{"formula": "TiVSi4 (titanium vanadium silicide)", "sg": "Amm2, orthorhombic", "case": "+2.4% isotropic strain within the (010) plane", "xc": "PBEsol", "longest distance from Si to its first shell of neighbours [Å]": 3.211, "strain normal to the (010) plane [%]": -1.753}
{"formula": "EuPd2PAs", "sg": "P4mm, tetragonal", "xc": "SevenNet-l3i5 (machine-learned potential)", "lowest optical phonon at the zone centre (negative if imaginary) [cm⁻¹]": 76.84}
{"formula": "B2 ZrRu", "xc": "PBE", "volume [Å³/atom]": 17.5, "observed": "volume = 17.21 Å³/atom (diffraction)"}
{"formula": "AlGaNAs", "sg": "Cm, monoclinic", "case": "ordered, space group Cm, 56% unlike pairs", "xc": "PBEsol", "calculated band gap [eV]": 0.00}
{"formula": "Al2PAs", "sg": "R3m", "xc": "PBE", "elastic constant C13 [GPa]": 37.32, "elastic constant C33 [GPa]": 149.4, "elastic constant C44 [GPa]": 38.25, "Poisson's ratio (Hill average)": 0.257, "Vickers hardness (empirical estimate) [GPa]": 6.539, "longitudinal speed of sound in a polycrystal [km/s]": 6.647}
{"formula": "MgCdSe2 (magnesium cadmium selenide)", "sg": "P3m1, trigonal", "case": "using the MgCdS2 cell parameters", "xc": "PBE+D3(BJ)", "calculated smallest direct gap [eV]": 2.046}
{"formula": "h-BN", "sg": "P6_3/mmc, hexagonal", "xc": "LDA (VWN)", "electron effective mass [m_e]": 0.51}
{"formula": "Hg4S2SeTe", "sg": "P1", "case": "P1 order with 50% unlike pairs", "xc": "PET-OMat-S (machine-learned potential)", "formation energy [eV/atom]": -0.13}
{"formula": "In4GaBN6", "sg": "Cm, monoclinic", "xc": "PET-MAD-S 1.6 (machine-learned potential)", "shear modulus (Hill average) [GPa]": 83.55, "Young's modulus (Hill average) [GPa]": 216.4, "Poisson's ratio (Hill average)": 0.295, "longitudinal speed of sound in a polycrystal [km/s]": 6.486, "transverse speed of sound in a polycrystal [km/s]": 3.498, "elastic Debye temperature [K]": 499.0}
{"formula": "Pd2GeSi2", "sg": "I4/mmm", "case": "on the lattice of Ni2GeSi2", "xc": "PBEsol", "density of states within about 0.2 eV of the Fermi level [states/eV per atom]": 0.242}
{"formula": "NbCo6Ge6 (niobium cobalt germanide)", "sg": "P6/mmm, hexagonal", "xc": "MACE-MPA-0 (machine-learned potential)", "bulk modulus [GPa]": 176}
{"formula": "La2FeAlO6", "sg": "I4/m", "case": "-1.5% biaxial strain in the (110) plane", "xc": "PBE", "remark": "doubtful: the cells may be in different spin or electronic states, so their differences needn't come from the stated change", "density [g/cm³]": 6.834, "mean distance to the nearest neighbour [Å]": 2.024, "shortest distance from Fe to its first shell of neighbours [Å]": 1.924, "longest distance from Fe to its first shell of neighbours [Å]": 1.960, "strain normal to the (110) plane [%]": 0.018}
{"formula": "cubic KMnF3", "case": "spin-paired calculation", "xc": "PBEsol", "lattice constant a [Å]": 3.939, "density [g/cm³]": 4.104, "mean distance to the nearest neighbour [Å]": 2.132, "observed": "KMnF3 (Pm-3m): a = 4.185 Å (235 K, high-resolution time-of-flight neutron powder diffraction); KMnF3 (perovskite, Pm-3m): density = 3.409 g/cm³ (single crystal, 298 K, X-ray density)"}
{"formula": "FeCr2S4 (iron chromium sulfide)", "sg": "Fd-3m, cubic", "case": "+2.4% axial strain in the [110] direction", "xc": "SevenNet-0 (machine-learned potential)", "volume [Å³/atom]": 17.3, "observed": "unstrained FeCr2S4 (Fd-3m): volume = 17.83 Å³/atom (diffraction)"}
{"formula": "CuSnO2 (copper tin oxide)", "sg": "Imma, orthorhombic", "xc": "PBE", "remark": "not the ground state", "magnetic moment [μB/atom]": 0.18}
{"formula": "hexagonal close-packed Ru", "xc": "PBEsol", "elastic constant C13 [GPa]": 192.1, "elastic constant C33 [GPa]": 708.1, "elastic constant C44 [GPa]": 206.5, "Poisson's ratio (Hill average)": 0.244, "longitudinal speed of sound in a polycrystal [km/s]": 7.124, "transverse speed of sound in a polycrystal [km/s]": 4.148, "observed": "C13 = 167.3 GPa, C33 = 640.5 GPa, C44 = 181 GPa (hexagonal, single crystal, 298 K), Poisson's ratio = 0.25 (hcp, 298 K, annealed), longitudinal speed of sound = 6.534 km/s (298 K), transverse speed of sound = 3740 m/s (hcp)"}